LDA run on Ruddlesden-Popper Sr2TiO4 (I4/mmm), +1% uniaxial strain along [100] finished: mean atomic volume = 13.0 A^3/atom; vs measured: unstrained Sr2TiO4 (I4/mmm): volume = 13.58 Å³/atom (diffraction)
AM05 run on I1 O4 Rb1 (F-43m, #216), pressure: 6 GPa finished: computed smallest direct gap = 1.430 eV
CHGNet 0.3.0+D3(BJ) (machine-learned potential) run on ordered Hf0.75Zr0.25S2 (C2/m, #12), +3% strain along the [001] axis, no transverse cell relaxation finished: strain energy = 4.288 meV per atom, uniaxial stress σ (positive in tension) = 2.197 GPa
PBEsol run on Ru2Co (P-62m), on the lattice of Ru2Pt finished: ρ0λ averaged over transport directions = 6.512 10⁻¹⁶ Ω m², bulk resistivity × MFP, basal plane = 7.359 10⁻¹⁶ Ω m², product of resistivity and electron mean free path along the c direction = 5.294 10⁻¹⁶ Ω m²
PBEsol run on FePdNi (Imm2) finished: net magnetization = 1.25 Bohr magnetons per atom
rVV10 run on tetragonal FeS finished: lowest Γ-point phonon frequency excluding acoustic modes (imaginary reported as negative) = 242.8 cm^-1
PBEsol run on Li2HfMoO6 (R3), +0.8% biaxial strain in the (0001) plane finished: computed bandgap = 3.15 eV
HSE06 run on Sr6SnGeO2 (Imm2) finished: computed bandgap = 0.38 eV
HSE06@PBE run on ZnSnO3 (R32), -1% biaxial strain in the (0001) plane finished: computed smallest direct gap = 3.112 eV; vs measured: unstrained ZnSnO3 (R-3): band gap = 3.7 eV (powder, optical absorption)
WC run on Pb4 Se5 Sn1 (I4/mmm, #139), +1.6% strain along the [001] axis, no transverse cell relaxation finished: computed smallest direct gap = 0.186 eV
PET-MAD-S 1.6 (machine-learned potential) run on Li1 O3 W1 (Pm-3m, #221) finished: mean atomic volume = 11.5 A^3/atom
GW (G₀W₀@PBE) run on Ba2 La1 O6 Ta1 (R-3, #148), pressure: 16 GPa finished: computed smallest direct gap = 5.314 eV